r2SCAN+rVV10 predicts that PbCdS2 (Cm, no. 8) has a mean atomic volume of 23.7 Å³/atom.

r2SCAN+rVV10 gives cubic perovskite PbVO3 (remark: doubtful) a maximum local spin moment of 1.059 μB.

PBEsol gives Hf2ZrTi3H6 (Pm, no. 6) a near-Fermi-level density of states (DOS, window half-width ≈ 0.4 eV) of 0.596 states/eV per atom.

r²SCAN gives CaAu2O4 (I41/a, no. 88) (on the lattice of SrAu2O4) an average nearest-neighbor distance of 2.103 Å and a ⟨d⟩ from the Ca site to its 8 NNs of 2.599 Å.

PBEsol predicts that Sn2HfRuO6 (P4/mmm, no. 123) has a cell length a of 3.998 Å, a c-axis lattice parameter of 8.026 Å, a calculated density of 7.937 g/cm3, an average nearest-neighbor distance of 2.144 Å, a shortest Ru–neighbor distance in the first coordination shell of 1.956 Å and a largest Ru–ligand distance in the first coordination shell of 1.999 Å.

LDA gives PdB3P3 (Amm2) a mean atomic volume of 15.7 Å³/atom.

As measured, IrGe (Pnma) has a = 5.611, b = 3.49, c = 6.281 Å (diffraction, on the paper's own axes). r²SCAN gives IrGe (Pnma, no. 62) (+0.5% biaxial strain in the (001) plane) a cell length a of 5.598 Å, a lattice parameter b of 3.613 Å, a c-axis lattice parameter of 6.234 Å, a calculated density of 13.95 g/cm3, an average nearest-neighbor distance of 2.484 Å and a shortest Ir–neighbor distance in the first coordination shell of 2.484 Å.

GFN1-xTB (tight binding) gives RuO2 (P42/mnm) (-3.6% biaxial strain in the (001) plane) a strain-induced change in total energy of 27.17 meV per atom and an average of the two in-plane principal stresses (tension taken as positive) of -12.76 GPa.

GFN1-xTB (tight binding) gives B2NP (P-6m2, no. 187) (remark: doubtful: it relaxed to a cell whose proportions differ from the given one's by over 8%) a Hill shear modulus of 18.17 GPa, a Young's modulus (Voigt–Reuss–Hill average) of 51.60 GPa, a C11 of 402.7 GPa, a C12 of 392.1 GPa, a C13 of 12.03 GPa and a C33 of 30.93 GPa.

r²SCAN predicts that a nanosheet of ZrSe2 has an average two-dimensional elastic modulus E2D of 68.15 N/m.

Measurements on MgF2 (P42/mnm) at ambient pressure find an optical gap of 11.8 eV (single crystal, approximate one-photon absorption edge). revPBE predicts that rutile MgF2 (P42/mnm) (at 5 GPa) has a computed band gap of 7.58 eV.

Experimentally, Mo (bc cubic, Im-3m) at ambient pressure has a density of 10.2 g/cm³ (293 K). Experimentally, Mo (body-centred cubic, Im-3m) at ambient pressure has a = 3.147 Å. r²SCAN predicts that bcc Mo (at 4.5 GPa) has a cell length a of 3.137 Å, a calculated density of 10.33 g/cm3, an average nearest-neighbor distance of 2.716 Å, a shortest Mo–neighbor distance in the first coordination shell of 2.716 Å, a largest Mo–ligand distance in the first coordination shell of 2.716 Å and a relative volume change of -1.578 %.

PBEsol+U predicts that ordered Na0.5Li0.5FeF3 (Amm2, no. 38) (+1% uniaxial strain along [100]) has a maximum local spin moment of 3.755 μB.

rev-vdW-DF2 gives SbB3N4 (Pmm2, no. 25) (on the lattice of AlB3N4) an average nearest-neighbor distance of 1.489 Å and a ⟨d⟩ from the Sb site to its 3 NNs of 1.822 Å.

MACE-MPA-0 (machine-learned potential) predicts that VTaC2 (P-6m2, no. 187) (remark: without LO-TO splitting) has a highest optical phonon frequency at Γ of 595 1/cm.

As measured, Ag2Se (P212121) has a volume of 19.80 Å³/atom (diffraction). PET-OMat-S (machine-learned potential) gives Ag2Se (I4/mmm, no. 139) a mean atomic volume of 22.3 Å³/atom.